Calculated properties

With r2SCAN, we obtain for AuICl in C2/c a mean atomic volume of 35.7 Å^3/atom.

Calculations on rock-salt HfC in Fm-3m (no spin) with r2SCAN yield a mean atomic volume of 12.5 Å^3/atom.

Calculations on KVO2 in I-42d with r2SCAN+U yield a mean atomic volume of 15.7 Å^3/atom.

With PBE, we obtain for GaSi2Te in P-3m1 a mean atomic volume of 27.0 Å^3/atom.

With r2SCAN, we obtain for K3Mo4O13 in I4/mmm a mean atomic volume of 12.9 Å^3/atom.

With PBE, we obtain for Gd2CSe in R-3m a mean atomic volume of 20.9 Å^3/atom.

Calculations on gamma-cesium lead chloride with r2SCAN yield a mean atomic volume of 35.6 Å^3/atom. As measured, CsPbCl3 (Pm-3m) has a volume of 35.22 Å³/atom (diffraction).

Calculations on CsTi2Se2 in I4/mmm with r2SCAN yield a mean atomic volume of 25.7 Å^3/atom.

Calculations on LaAsS in Pnma with r2SCAN yield a mean atomic volume of 24.3 Å^3/atom.

With r2SCAN+U, we obtain for Ca2MnWO6 in P21/c a mean atomic volume of 12.0 Å^3/atom.

With r2SCAN, we obtain for NaYO2 in C2/c a mean atomic volume of 13.6 Å^3/atom. In experiments on it, the volume is 13.62 Å³/atom (diffraction).

With r2SCAN+rVV10, we obtain for Sr5Cu2F12 in P4/mmm a mean atomic volume of 15.7 Å^3/atom.

With PBE, we obtain for SrCa4As2Te in I4/mcm a mean atomic volume of 30.1 Å^3/atom.

Calculations on MoTcBr7 in Cm with r2SCAN+rVV10 yield a mean atomic volume of 30.4 Å^3/atom.

With r2SCAN+rVV10, we obtain for CsRaI3 in Cmcm a mean atomic volume of 52.9 Å^3/atom.

With r2SCAN, we obtain for monoclinic gadolinium oxide a mean atomic volume of 14.5 Å^3/atom. As measured, Gd2O3 (Ia-3) has a volume of 15.70 Å³/atom (diffraction).

With r2SCAN+U+rVV10, we obtain for KTiCl3 in C2/m a mean atomic volume of 25.4 Å^3/atom.

With r2SCAN+U, we obtain for KBaWMoO6 in F-43m a mean atomic volume of 13.2 Å^3/atom.

With r2SCAN0, we obtain for K2LiScF6 in P4/mmm a mean atomic volume of 13.5 Å^3/atom.

With r2SCAN, we obtain for ZrCrP in P4/nmm a mean atomic volume of 15.4 Å^3/atom.

Calculations on LiNiCr4S8 in F-43m with r2SCAN yield a mean atomic volume of 17.3 Å^3/atom.

With r2SCAN, we obtain for AlRe2O6 in P21/c a mean atomic volume of 10.2 Å^3/atom.

Calculations on Ca7Bi2O10 in P2 (no spin) with r2SCAN yield a mean atomic volume of 15.0 Å^3/atom.

Calculations on ZnAsO2Br in P1 with HSE06+D3 yield a mean atomic volume of 18.6 Å^3/atom.

Calculations on TiNi2Cu in Pmmn with r2SCAN yield a mean atomic volume of 11.8 Å^3/atom.

Calculations on Li3FeCr3O8 in C2/m with r2SCAN+U yield a mean atomic volume of 9.4 Å^3/atom.

Calculations on CaAlO(BO3) in Pnma with r2SCAN yield a mean atomic volume of 10.2 Å^3/atom. Experimentally, CaAlO(BO3) (Ccc2) has a volume of 12.89 Å³/atom (diffraction).

With r2SCAN+rVV10, we obtain for MnSb4Se7 in C2/m a mean atomic volume of 26.5 Å^3/atom.

With r2SCAN+rVV10, we obtain for Cu2HgBr4 in I-42m a mean atomic volume of 26.3 Å^3/atom.

Calculations on CuGe4P3 in Amm2 with r2SCAN yield a mean atomic volume of 20.0 Å^3/atom.

With r2SCAN+U, we obtain for barium monoferrite in Ima2 a mean atomic volume of 15.7 Å^3/atom. In experiments on BaFe2O4 (Cmc21), the volume is 15.40 Å³/atom (diffraction).

With r2SCAN+D4, we obtain for ordered NbTeI0.5Cl2.5 in P2 a mean atomic volume of 29.8 Å^3/atom.